Simulation summary

crystal; symmetry; theory; remark; result; experiment
ZrCuAu; I4mm; DFT-r2SCAN; the magnetic order is undecided; "largest atomic moment 0.20 μB; magnetisation 0.08 T; size of the spin polarisation at Fermi level 30 %; lead of parallel spins over the best other order -1 meV per magnetic atom"; -
K3Mn2O8; R-3m, no. 166; DFT-r2SCAN; the magnetic order is undecided; "largest atomic moment 0.42 μB; magnetisation 0.06 T; lead of parallel spins over the best other order 3 meV per magnetic atom"; -
CaMnI4; C2/m, no. 12; r²SCAN+rVV10; -; "largest atomic moment 4.57 μB; magnetisation 0.00 T; lead of parallel spins over the best other order -2 meV per magnetic atom"; -
monoclinic ferric arsenate; P21/c, no. 14; DFT-HSE06; -; "largest atomic moment 3.93 μB; magnetisation 0.00 T; lead of parallel spins over the best other order -30 meV per magnetic atom"; ordered moment = 4.01 μB (for Fe, 4.2 K, time-of-flight neutron powder diffraction)
Ba5SrIr4O18; C2, no. 5; DFT-r2SCAN; -; "largest atomic moment 0.94 μB; magnetisation 0.00 T; lead of parallel spins over the best other order -81 meV per magnetic atom"; -
MnNbSe5; P21/m; r²SCAN+rVV10; the magnetic order is undecided; "largest atomic moment 3.64 μB; magnetisation 0.28 T; size of the spin polarisation at Fermi level 61 %; lead of parallel spins over the best other order -1 meV per magnetic atom"; -
pyrochlore gadolinium ruthenate; -; DFT-r2SCAN; the magnetic order is undecided; "largest atomic moment 6.83 μB; magnetisation 0.00 T"; -
orthorhombic La2CoO4; Cmce, no. 64; DFT-HSE06; -; "largest atomic moment 2.52 μB; magnetisation 0.00 T; lead of parallel spins over the best other order -64 meV per magnetic atom"; ordered moment = 2.9 μB (for Co)
MnCo5Ga2; P4/mmm, no. 123; DFT-r2SCAN; -; "largest atomic moment 3.26 μB; magnetisation 1.29 T; size of the spin polarisation at Fermi level 6 %; lead of parallel spins over the best other order 102 meV per magnetic atom"; -
RuNbO4; Cmmm, no. 65; DFT-r2SCAN; the magnetic order is undecided; "largest atomic moment 0.74 μB; magnetisation 0.21 T; size of the spin polarisation at Fermi level 68 %; lead of parallel spins over the best other order 3 meV per magnetic atom"; -
La2Sc2Ge2O; I4/mmm; r²SCAN+rVV10; -; "largest atomic moment 0.18 μB; magnetisation 0.13 T; size of the spin polarisation at Fermi level 43 %"; -
SrGdBi; I4/mmm; DFT-PBEsol; -; "largest atomic moment 7.36 μB; magnetisation 0.90 T; size of the spin polarisation at Fermi level 17 %; lead of parallel spins over the best other order 4 meV per magnetic atom"; -